Computed values

Task: estimate the SCAN result for cubic KMnF3.
Answer: unit-cell parameter a 4.169 Å
In the lab, KMnF3 (Pm-3m) shows a = 4.19 Å.

Q: What does r2SCAN meta-GGA give for calcite-type FeBO3?
A: The cell volume per atom is 8.9 Å^3/atom.
Experimentally, it has a volume of 8.95 Å³/atom (diffraction).

Q: What does B3LYP give for 1T-SnS2 (remark: it relaxed far from the starting structure)?
A: The unit-cell parameter a is 3.740 Å and the lattice constant c is 8.835 Å.
Experiment gives it a = 3.64 Å (hP3).

Task: estimate the RPBE result for NiWO4 in P2/c.
Answer: computed lowest direct bandgap 1.32 eV
In the lab, NiWO4 (P2/c) shows a smallest direct gap of 3.0 eV (nanostructure, UV-Vis-NIR absorbance).

Q: What does PET-MAD (a learned potential that was trained on r2SCAN), at its own relaxed structure and not DFT's give for β-NbPt3?
A: The formation energy is -0.72 eV per atom.

Q: What does revPBE give for α-SnS in Pnma?
A: The ion-clamped dielectric constant is 10.7.
When it is measured, the electronic permittivity is 14 (single crystal, along c, 300 K, oscillator fit to polarised far-infrared reflectivity).

Task: estimate the OFR2 result for Ta4AlC3 MAX phase.
Answer: bulk modulus B_0 247 GPa
As measured, it has a bulk modulus of 261 GPa (powder, anvil cell compression).

Q: What does DFT-LDA give for Mn2Al3Si3O11(OH)3 in P2_1/m?
A: The unit-cell parameter a is 8.539 Å, the cell parameter along the b axis is 5.686 Å, the lattice constant c is 9.507 Å and the unit-cell angle β is 109.13 deg.